With r²SCAN, we obtain for CsGd2Pt7 (space group R-3m, #166) a K0 of 46 GPa. With r²SCAN, we obtain for Gd2CoGe2 (space group C2/m) a K0 of 86 GPa. Calculations on Pb3Br2F4 (space group I4/mmm, #139) with r²SCAN yield a K0 of 45 GPa. With r²SCAN, we obtain for MgZr2Hg3 (space group P4/mmm, #123) a K0 of 90 GPa. Calculations on Ba2Ta4Se5S3 (space group Cm) with r2SCAN+rVV10 yield a K0 of 76 GPa. With r2SCAN+rVV10, we obtain for Bi7O5F11 (space group C2) a K0 of 72 GPa. With r²SCAN, we obtain for YNiSi2 (space group Cmcm) a K0 of 125 GPa. Calculations on cristobalite-like BPO4 with PBE yield a K0 of 59 GPa. In experiments on it, the bulk modulus is 56 GPa (powder, high-pressure X-ray diffraction). With r2SCAN+rVV10, we obtain for CsLaSe2 (space group R-3m, #166) a K0 of 36 GPa. Calculations on TiMoS2 (space group P-3m1, #164) with PBE yield a K0 of 168 GPa. With r2SCAN+rVV10, we obtain for SrBe2N2 (space group I4/mcm, #140) a K0 of 115 GPa. With r²SCAN, we obtain for KGa2 (space group Imma, #74) a K0 of 27 GPa. Calculations on Gd2MoRu3 (space group P63/mmc, #194) with r²SCAN yield a K0 of 160 GPa. With r2SCAN+rVV10, we obtain for BaHfN2 (space group P4/nmm, #129) a K0 of 116 GPa. With PBE, we obtain for TiIr (space group P4/mmm, #123) a K0 of 228 GPa. Calculations on V3BC (space group C2/m, #12) with r²SCAN yield a K0 of 259 GPa. With r²SCAN, we obtain for EuMg2H6 (space group P4/mmm, #123) a K0 of 45 GPa. Calculations on SrCrMoO7 (space group C2/m) with r²SCAN yield a K0 of 22 GPa. With r2SCAN+rVV10, we obtain for wurtz-stannite Ag2HgGeS4 (space group Pmn21) a K0 of 62 GPa. With r²SCAN, we obtain for FeNiP (space group P-62m, #189) a K0 of 202 GPa. With PBE, we obtain for Hf2Mo3Ge4 (space group P21/c) a K0 of 171 GPa. With r²SCAN, we obtain for Eu2BeZnSi2 (space group Pmmn, #59) a K0 of 63 GPa. Calculations on ZrAuAl (space group P63/mmc) with r²SCAN yield a K0 of 137 GPa. Calculations on V3Rh (space group Pm-3n, #223) with r²SCAN yield a K0 of 234 GPa.